Computed values

CdSn2O5 (Cmcm) / revTPSS / conduction-band effective mass: 0.17 m_e
hexagonal Ag3AsCa3P2 (P-6) / PBEsol / formation enthalpy: -0.81 eV per atom
cubic Fe3NRe (Pm-3m) / MACE-MPA-0 (machine-learned potential) / bulk modulus K: 194 GPa
B1 lutetium monosulfide / revPBE (remark: without LO-TO splitting) / top zone-centre optical mode: 265 cm⁻¹
tetragonal KLaO6Ti2 (P4/mmm), under biaxial strain of -1.6% in the (001) plane / PBE / a: 3.871 angstrom / unit cell dimension c: 7.985 angstrom / crystallographic density Dx: 5.132 g/cm3 / average nearest-neighbor distance ⟨dNN⟩: 2.105 angstrom / minimum distance from La to its nearest neighbors: 2.667 angstrom / longest La–X distance (X = first-shell neighbor): 2.737 angstrom
orthorhombic yttrium orthoaluminate (YAlO3) (Imma), ε_[001] = -0.75%, uniaxial / LAK (remark: doubtful) / hole eff. mass (directional harmonic avg.): 1.065 m_e
rock-salt scandium mononitride (Fm-3m), shear strain of +3.38% between the [110] and [001] directions / LDA / DOS within ~0.2 eV of EF: 0.035 states/eV per atom / E(ε) − E(0): 6.813 meV/atom / σ_shear: 5.968 GPa
tetragonal HfMoO5 (I4mm) / PBE / formation enthalpy: -2.48 eV per atom
RbF (Fm-3m), -1% uniaxial strain along [110] / GW (G0W0@PBE) / theoretical energy gap: 9.31 eV; vs expt.: unstrained RbF (Fm-3m): band gap = 10.0 eV (approximate value)
hexagonal GaMnPt (P63/mmc), ε_[1-100] = +1%, uniaxial / PBEsol / V/N: 14.2 Å3/atom; vs expt.: unstrained GaMnPt (P63/mmc): volume = 15.08 Å³/atom (diffraction)
hexagonal Ge2IrPd2Ru (P-6m2) / PBEsol / formation enthalpy: -0.22 eV per atom
orthorhombic IrNb2O8W (Cmm2) / PBE / crystallographic density Dx: 8.237 g/cm3 / average nearest-neighbor distance ⟨dNN⟩: 2.001 angstrom / a: 6.920 angstrom / b-axis lattice constant: 6.961 angstrom / unit cell dimension c: 5.775 angstrom / mean Ir-site bond distance (CN = 6): 2.038 angstrom